compound & symmetry & system & theory & remark & result & measured \\
\hline
ordered Mg$_{0.25}$Zn$_{0.75}$O & P-43m, cubic & -1.5% [001] uniaxial strain & PET-MAD-S 1.6+D3(BJ) (machine-learned potential) & - & strain energy 0.385 meV atom⁻¹; tension-positive uniaxial stress -0.694 GPa & - \\
NaH$_{4}$BO$_{4}$ & P2$_{1}$/c, monoclinic & under an applied pressure of 1 GPa & PBE+D3(BJ) & - & unit cell dimension a 6.084 Å; b-axis lattice constant 10.12 Å; unit-cell edge length c 5.863 Å; D$_{calc}$ 2.036 g/cm³; average nearest-neighbor distance 1.168 Å; minimum first-shell coordination distance d$_{min}$ of Na 2.274 Å & NaH4BO4 (P21/c): a = 6.143 Å (X-ray diffraction, on the paper's own axes); NaH4BO4 (triclinic, P-1) at ambient pressure: density = 1.905 g/cm³ (298 K) \\
ordered Ga$_{0.25}$Al$_{0.75}$As & Amm2, orthorhombic & - & DFT (PBE) & - & V/N 23.8 Å^3/atom & - \\
AgInI2 & I4/mcm & -1% biaxial strain in the (110) plane & HSE06@PBE & - & calculated E$_{gap}$ 1.20 eV & - \\
InB$_{3}$As$_{4}$ & P-43m, cubic & - & PET-MAD-S 1.6 (machine-learned potential) & - & Voigt–Reuss–Hill shear modulus 65.33 GPa; Young's modulus (Voigt–Reuss–Hill average) 161.3 GPa; elastic stiffness constant C$_{11}$ 168.5 GPa; elastic stiffness constant C$_{12}$ 67.55 GPa; elastic stiffness constant C$_{44}$ 77.62 GPa; ν (Hill average) 0.234 & - \\
VW$_{2}$NbS$_{8}$ & Pmm2, orthorhombic & -1% [100] uniaxial strain & PBE+D3(BJ) & - & longest V–X distance (X = first-shell neighbor) 2.365 Å; mean strain normal to the load axis 0.173 % & - \\
Sr$_{3}$Ca$_{3}$Au$_{2}$Hg$_{2}$ & Amm2, orthorhombic & +1% biaxial strain parallel to (001) & DFT (PBEsol) & - & calculated E$_{gap}$ 0.00 eV & - \\
Ti3Ta3Al2C4 & P-3m1 & +4.5% shear strain between [1-100] and [0001] & r2SCAN meta-GGA & - & electronic density of states near the Fermi level (within about 0.4 eV) 0.293 states/eV per atom & - \\
Hf$_{2}$WTaO$_{8}$ & Cmmm, orthorhombic & -1% biaxial strain parallel to (001) & DFT-LDA & - & V/N 11.6 Å^3/atom & - \\
SrCo$_{4}$Pb$_{2}$ & Fmmm, orthorhombic & - & DFT (PBE) & - & V/N 19.3 Å^3/atom & - \\
Ni$_{3}$Cu$_{3}$Sn$_{2}$ & Pm, monoclinic & -1% [100] uniaxial strain & r2SCAN meta-GGA & - & electronic density of states near the Fermi level (within about 0.2 eV) 0.463 states/eV per atom; strain energy 0.477 meV atom⁻¹; tension-positive uniaxial stress -1.191 GPa & - \\
Ga2CS & R3m & +2% uniaxial strain along [0001], other dimensions held & DFT (PBE) & - & harmonic average of the effective mass of holes over crystal directions 0.292 m_0; strain energy 1.648 meV atom⁻¹; tension-positive uniaxial stress 1.489 GPa & - \\
ordered Hf$_{0.25}$Zr$_{0.75}$O$_{2}$ & Pmm2, orthorhombic & -0.8% biaxial strain parallel to (100) & PET-MAD-S 1.6+D3(BJ) (machine-learned potential) & without LO-TO splitting & highest Γ-point phonon frequency 707 cm^-1 & - \\
Ga$_{6}$N$_{5}$P & P3m1, trigonal & - & GFN1-xTB (tight binding) & without LO-TO splitting & highest Γ-point phonon frequency 471 cm^-1 & - \\
IrRuCl6 & - & sheet, +2% uniaxial strain along a shortest lattice vector, other dimensions held & SevenNet-0 (machine-learned potential) & - & strain energy 1.141 meV atom⁻¹; in-plane uniaxial stress (+ tensile, − compressive) 0.434 N/m & - \\
HgTe & P6$_{4}$22, hexagonal & - & DFT (PBEsol) & - & calculated E$_{gap}$ 0.00 eV & HgTe (F-43m): band gap = 0.0 eV (300 K) \\